Formula & Symmetry & Case & Functional & Remark & Result & observed \\
\hline
strontium indium vanadium oxide Sr$_2$InVO$_6$ & Fm$\bar{3}$m & - & DFT-PBEsol & - & enthalpy of formation -2.47 eV atom⁻¹ & - \\
magnesium oxide & - & - & r²SCAN+D3(BJ) & - & enthalpy of formation -3.04 eV atom⁻¹ & formation enthalpy -143.9 kcal/mol (rock salt) \\
PbCdSeTe & R3m & - & DFT-r2SCAN & doubtful: it includes the strain energy of another functional's geometry & enthalpy of formation -0.54 eV atom⁻¹ & - \\
HZO & Pc & biaxially strained by -2.4% in the (001) plane, cell otherwise fixed & DFT-r2SCAN & doubtful & conduction-band effective mass 1.72 m_0 & - \\
hafnium tungsten carbide HfWC & P3m1 & - & DFT (LDA) & - & mean density of states in a window of roughly ±0.2 eV centred on E$_F$ 0.385 states/eV per atom; mean Fermi velocity ⟨v$_F$⟩ 2.260 10⁵ m/s & - \\
lanthanum titanium gallium oxide La$_2$TiGaO$_6$ & P4/mmm & at the lattice parameters of La$_2$TiScO$_6$ & DFT-PBEsol & - & mean density of states in a window of roughly ±0.2 eV centred on E$_F$ 0.356 states/eV per atom; spin polarization near E$_F$ 48.92 %; maximum spin magnetic moment on a single atom 0.427 Bohr magnetons & - \\
Hg$_5$S$_3$SeTe & R3m & - & PET-OMat-S (machine-learned potential) & - & enthalpy of formation -0.12 eV atom⁻¹ & - \\
WMo$_2$S$_5$Se & P3m1 & - & PBE+D3(BJ) & - & hole eff. mass (directional harmonic avg.) 0.773 m_0 & - \\
Co-Fe compound CoFe & Cmmm & at 6 GPa & DFT-r2SCAN & - & mean density of states in a window of roughly ±0.2 eV centred on E$_F$ 0.514 states/eV per atom; mean Fermi velocity ⟨v$_F$⟩ 5.640 10⁵ m/s; spin polarization near E$_F$ -48.24 %; maximum spin magnetic moment on a single atom 2.742 Bohr magnetons & CoFe (Pm-3m) at ambient pressure: ordered moment 2.8 μB (for Fe, ordered alloy, approximate, neutron diffraction and magnetization) \\
hafnium tantalum carbide HfTa$_2$C$_3$ & I4/mmm & +0.8% [100] uniaxial strain & WC & - & mean density of states in a window of roughly ±0.2 eV centred on E$_F$ 0.284 states/eV per atom & - \\
Si$_4$GeC$_2$Sn & Pm & under biaxial strain of +4.5% in the (100) plane & optB88-vdW & - & atomic volume 18.4 Å3/atom & - \\
Li2InPb & Fm-3m & - & DFT-PBEsol & doubtful & mean density of states in a window of roughly ±0.2 eV centred on E$_F$ 0.331 states/eV per atom; mean Fermi velocity ⟨v$_F$⟩ 11.64 10⁵ m/s & - \\
strontium europium oxide SrEu$_3$O$_4$ & Pm$\bar{3}$m & - & r²SCAN+rVV10 & - & atomic volume 16.1 Å3/atom & - \\
indium tungsten oxide InWO$_3$ & Pm$\bar{3}$m & -1.5% [001] uniaxial strain & DFT-PBE & - & calculated band gap 0.00 eV & - \\
L12 lanthanum tristannide & - & - & DFT-r2SCAN & - & atomic volume 27.6 Å3/atom & volume 27.34 Å³/atom (diffraction) \\
tungsten chromium oxide WCrO$_6$ & Cmm2 & [010]–[001] shear strain: +5.4% & PET-OMAD-S (machine-learned potential) & - & E(ε) − E(0) 6.182 meV/atom; shear stress 2.346 GPa & - \\
tetragonal BTO & P4mm & under biaxial strain of -1% in the (001) plane & DFT-PBEsol & - & length of lattice vector a 3.928 Å; unit cell dimension c 4.129 Å; density 6.078 g/cm3; mean NN distance 2.077 Å; min. Ti–1NN distance 1.831 Å; maximum first-shell Ti–neighbour separation r$_{max}$ 2.298 Å & unstrained BaTiO3 (tetragonal perovskite, P4mm): a = 3.996, c = 4.03 Å (polycrystal, XRD); unstrained BaTiO3 (tetragonal, P4mm): density 6.02 g/cm³ (calculated from crystal structure) \\
hafnium zirconium oxide Hf$_3$ZrO$_8$ & I$\bar{4}$2m & -1% [001] uniaxial strain & DFT-PBEsol & - & length of lattice vector a 5.041 Å; unit cell dimension c 10.18 Å; density 9.686 g/cm3; mean NN distance 2.063 Å; min. Hf–1NN distance 2.059 Å; maximum first-shell Hf–neighbour separation r$_{max}$ 2.064 Å & - \\
strontium calcium oxide SrCaO$_2$ & P$\bar{6}$m2 & - & WC & - & hole eff. mass (directional harmonic avg.) 0.798 m_0 & - \\
calcium indium silicide CaIn$_2$Si$_2$ & P4mm & - & revTPSS & doubtful: it includes the strain energy of another functional's geometry & enthalpy of formation 0.03 eV atom⁻¹ & - \\
lanthanum dititanate & Cmc2$_1$ & under biaxial strain of -1.5% in the (010) plane & SevenNet-l3i5+D3(BJ) (machine-learned potential) & without LO-TO splitting & highest-frequency Γ mode without LO–TO splitting 796 cm⁻¹ & - \\
PZT 50/50 & R3m & - & DFT-PBEsol & - & atomic volume 13.3 Å3/atom & - \\
cesium rubidium iodide CsRbI$_2$ & P4/mmm & - & SevenNet-l3i5+D3(BJ) (machine-learned potential) & - & bulk modulus B 14 GPa & - \\
B$_3$PAs$_2$ & Imm2 & under biaxial strain of +0.8% in the (100) plane & rev-vdW-DF2 & - & E(ε) − E(0) 1.880 meV/atom; average in-plane normal stress (+ tensile, − compressive) 2.818 GPa & - \\